We ran HSE06 on the (001) facet of intermetallic BaPdZn<sub>2</sub> (Cmcm) (3.8 Å slab) and found that its computed band gap is 0.00 eV.
As measured, ZrPdSi (Pnma) has a = 6.59, b = 3.89, c = 7.57 Å (quoted from experiment, on the paper's own axes). We ran r2SCAN on zirconium palladium silicide (ZrPdSi) (Pnma) and found that its lattice constant a is 6.643 Å, its lattice constant b is 3.893 Å and its lattice constant c is 7.615 Å.
When a neutral Sb vacancy (site 1 of 2) in Al8PAs5Sb2 (Cm) (48-atom cell) is calculated with HSE06, the computed widest gap near the Fermi level is 0.207 eV, the computed gap between filled and empty levels is 0.207 eV, the net spin moment of the cell is 1 μB and the largest spin moment on one atom is 0.135 μB.
When intermetallic Mn<sub>12</sub>W<sub>2</sub>CrFe (Imm2) is calculated with r2SCAN (remark: doubtful), the formation energy is 0.19 eV/atom.
When magnesium zinc sulfide (MgZnS<sub>2</sub>) (Pna2<sub>1</sub>) is calculated with PBEsol, the computed widest gap near the Fermi level is 2.772 eV and the computed gap between filled and empty levels is 2.772 eV.
We ran HSE06 on the (100) facet of B19 MoRh (8.8 Å slab) and found that its density of states within about 0.2 eV of the Fermi level is 0.680 states/eV per atom.
When Sb substituting for Cd (next to 1 Se and 3 Te) in Cd3ZnSeTe3 (Pmm2) (1 in 12) is calculated with PET-OMat-S (machine-learned potential), the substitution energy is 1.87 eV.
When a Sb atom occupying a Te lattice site in a sheet of HITeZr (1 of 9 replaced) is calculated with GAM, the net spin moment of the cell is 1 μB and the largest spin moment on one atom is 0.146 μB.